First-principles data

Q: What does r²SCAN+D3(BJ) give for CoZnI₃Br [No. 1]?
A: The magnetic moment is 0.50 Bohr magnetons per atom.

Q: What does MACE-MPA-0 (machine-learned potential) give for ordered Sr₀.₂₅Ca₀.₇₅O [No. 215]?
A: The average volume per atom is 19.5 Å3/atom.

Task: estimate the DFT (r2SCAN) result for PtPbPO6 [P312] (on the lattice of PtPbAsO6).
Answer: nearest-neighbor distance averaged over all atoms 1.849 Å and mean distance between the phosphorus site and the 6 closest atoms 1.735 Å

Task: estimate the DFT-PBEsol result for ordered Ta₀.₇₅Nb₀.₂₅ [No. 225].
Answer: N(E) within ~0.2 eV of EF 1.366 states/eV per atom, average band velocity magnitude at EF 5.658 10⁵ m/s, Voigt–Reuss–Hill shear modulus 62.73 GPa, VRH-averaged elastic modulus E 170.5 GPa, C11 284.4 GPa and C12 160.1 GPa

Task: estimate the AM05 result for rock-salt CdO (under uniaxial strain of -2.4% in the [001] direction).
Answer: N(E) within ~0.2 eV of EF 0.174 states/eV per atom, average band velocity magnitude at EF 2.401 10⁵ m/s, energy difference ΔE with respect to the unstrained lattice 3.921 meV/atom and uniaxial tensile stress (negative in compression) -3.611 GPa

Q: What does DFT-PBEsol give for calcium cadmium aluminum oxide (CaCdAl₈O₁₄) [No. 5]?
A: The static relative permittivity is 18.1.

Task: estimate the OFR2 result for strontium platinum arsenide (SrPtAs₂) [No. 10].
Answer: enthalpy of formation -0.86 eV atom⁻¹

Task: estimate the r²SCAN+D3(BJ) result for Na₂H₆PtO₆ [No. 147].
Answer: average volume per atom 8.7 Å3/atom
In experiments on it, the volume is 9.33 Å³/atom (diffraction).

Task: estimate the LAK result for Ca₃Ag₂Al intermetallic [No. 65].
Answer: N(E) within ~0.2 eV of EF 0.495 states/eV per atom

Q: What does MACE-MPA-0 (machine-learned potential) give for cesium vanadium chloride (CsVCl₆) [No. 216] (remark: without LO-TO splitting)?
A: The highest phonon wavenumber at q = 0 (without LO–TO splitting) is 318 1/cm.

Q: What does AM05 give for HfIrCu intermetallic [No. 63] (-0.8% isotropic strain within the (010) plane)?
A: The average volume per atom is 15.6 Å3/atom.

Q: What does hybrid DFT (HSE06) give for vanadium tantalum niobium carbide (VTa₂NbC₄) [No. 123] (at the lattice parameters of TiTa₂NbC₄)?
A: The theoretical band-gap energy is 0.00 eV.